Compound, Symmetry, System, measured, Theory, Remark, Result
Zr4Co7Si6, Im-3m, "Pt substituting for Co (6-fold site), 1 in 14", -, GGA-PBEsol, -, cell length a 7.689 Å; average distance from the impurity site to the 6 nearest atoms 2.561 Å; atomic volume change ΔΩ/Ω0 1.252 %
RhCu, P-6m2, -, -, SevenNet-0 (machine-learned potential), -, Hill shear modulus 56.02 GPa; isotropic Young's modulus in the Voigt–Reuss–Hill (VRH) scheme 153.5 GPa; c11 285.7 GPa; c12 194.8 GPa; c13 128.2 GPa; c33 297.5 GPa
Co2NiSi6, I4/mmm, -, -, PET-OMat-S (machine-learned potential), -, formation enthalpy -0.44 eV per atom
TiRuSi, -, "slab model of the (001) surface, film thickness ~7 Å, plane indexed on the ordered lattice, Al replacing the outermost Si atoms", -, GGA-PBEsol, -, N(E) within ~0.2 eV of EF 0.813 states/eV per atom
cubic InP, F-43m, "neutral In vacancy, 32 atoms/cell", -, r2SCAN+D4, "doubtful: the moment doesn't fit the electron count, so bands are partly filled on this k-mesh", M_tot per cell 1.889 μ_B; maximum site-projected spin moment 0.236 μ_B
L12 Ni3Fe, Pm-3m, "(111) slab, t_film = 8.2 Å", -, WC, doubtful: it includes the strain energy of another functional's geometry, surface energy σ 2.61 J m⁻²
graphite (C), P63/mmc, "sheet, 1 layer", -, DFT-LDA, without LO-TO splitting, top zone-centre optical mode 1607 cm⁻¹
HfTaNb4N6, Amm2, "neutral Nb vacancy (site 2 of 4), 24-site supercell, all Δμ = 0 relative to the elemental phases", -, r²SCAN, doubtful: it includes the strain energy of another functional's geometry, E_form 1.50 eV
Sb2Te3, Immm, "(010) slab, t_film = 9.4 Å", -, PBE+D3(BJ), doubtful, N(E) within ~0.2 eV of EF 0.421 states/eV per atom
9R-ZnS, R3m, "(11-20) surface, 3.8 Å film", -, PET-MAD-S 1.6 (machine-learned potential), -, surface energy σ 0.44 J m⁻²
ZrVSe2Te2, Pm, "isolated sheet, 2-layer slab", -, DFT-LDA, -, net spin moment 0.18 μB/atom
NiAs2O6, P-31m, "(11-20) slab, t_film = 9.7 Å", -, GGA-PBE, -, conduction band minimum below the vacuum level 6.01 eV
TiVSi4, C2, "Mn-for-Ti substitution, site fraction 1/6", -, GGA-PBEsol, -, cell length a 3.427 Å; unit-cell edge length b 13.04 Å; unit cell dimension c 3.543 Å; average distance from the impurity site to the 10 nearest atoms 2.560 Å; atomic volume change ΔΩ/Ω0 -0.802 %
Ge, P43212, "(001) surface, 7.2 Å film, hydrogen-capped", -, GGA-PBE, -, calculated smallest valence-to-conduction band gap at the same k-point 1.496 eV
InAlPSb, R3m, "Ge-for-Sb substitution, Ge doping level: 25%", -, r2SCAN+rVV10, -, N(E) within ~0.4 eV of EF 0.129 states/eV per atom
Ni2AlBi, Pmn2_1, "(100) slab, t_film = 5.9 Å", -, DFT-LDA, -, E_vac − EF 4.73 eV
Ta2O5, Cmmm, "(010) slab, t_film = 6.6 Å", -, revPBE, doubtful: it includes the strain energy of another functional's geometry, surface energy σ 0.56 J m⁻²
wurtzite InN, P63mc, -, volume = 15.39 Å³/atom (diffraction), PET-OMAD-S (machine-learned potential), -, cell volume per atom 15.5 Å³ per atom
Hg9Zn9P2S16, Cm, middle pair, -, r²SCAN, doubtful: the reference from which the result counts may be unsound, defect–defect interaction energy (negative if attractive) -0.237 eV
GeSn2SiO8, P2/m, -, -, SevenNet-l3i5+D3(BJ) (machine-learned potential), -, Hill shear modulus 112.0 GPa; isotropic Young's modulus in the Voigt–Reuss–Hill (VRH) scheme 286.5 GPa; highest phonon frequency at q = 0 for the cell used in the calculation 816.6 cm⁻¹; ΔE_mix vs. P2/m GeSi3O8 and P2/m GeSn3O8 67.56 meV/atom
beta-LiGaO2, -, -, "a = 5.402, b = 6.372, c = 5.007 Å (orthorhombic wurtzite-like, 300 K, Pna21 setting, on the paper's own axes), density = 4.175 g/cm³ (orthorhombic)", GGA-PBEsol, -, cell length a 5.399 Å; unit-cell edge length b 6.361 Å; unit cell dimension c 5.011 Å; calculated density 4.194 g/cm3; mean nearest-neighbor separation 1.879 Å; shortest interatomic distance d_min 1.852 Å
GaAlNP, Pmm2, "Si substituting for Ga, 1 in 8", -, r²SCAN, -, cell length a 3.477 Å; unit-cell edge length b 3.548 Å; unit cell dimension c 4.876 Å; average distance from the impurity site to the 4 nearest atoms 2.012 Å; atomic volume change ΔΩ/Ω0 -0.600 %
Hf2W2N5, C2/m, -, -, GGA-PBEsol, -, N(E) within ~0.2 eV of EF 0.210 states/eV per atom
SnSiO4, Cmmm, "(010) surface, 9.7 Å film", -, PW91, -, conduction band minimum below the vacuum level 5.65 eV
Ti2SiGe, -, "slab model of the (100) surface, film thickness ~7 Å, plane indexed on the ordered lattice, Nb replacing the outermost Ti atoms", -, GGA-PBEsol, -, E_vac − EF 4.21 eV
fcc Ir, Fm-3m, "(001) surface, 17.3 Å film", "work function = 5.67 eV (fcc, single crystal, (001) face)", PBE+rVV10L, -, E_vac − EF 5.65 eV
In2Ga2GeO8, P1, "Hg substituting for Ga (6-fold site), 1 in 4", -, HSE06@PBE, doubtful, calculated widest DOS gap near the Fermi level EF 1.370 eV
TeSe11, C2, -, -, PBE+D3(BJ), -, mean nearest-neighbour (NN) distance of tellurium for a coordination number of 2 2.639 Å; mean nearest-neighbour (NN) distance of selenium for a coordination number of 2 2.471 Å
Li2IrReO6, R3, "neutral Ir on the Li site (site 1 of 2), 40-site supercell, all Δμ = 0 relative to the elemental phases", -, SevenNet-l3i5 (machine-learned potential), -, E_form 4.58 eV
2H-SiC, P6_3mc, "(10-10) slab, hydrogen-terminated film, 13.3 Å thick", -, GGA-PBEsol, -, conduction band minimum below the vacuum level 2.48 eV
CdMg2O3, I-4m2, "Cu-for-Mg substitution, Cu doping level: 25%", -, GGA-PBE, -, calculated occupied-unoccupied gap 0.080 eV
B20 CoGe, -, "(001) slab, t_film = 11.6 Å", -, GGA-PBE, -, E_vac − EF 4.50 eV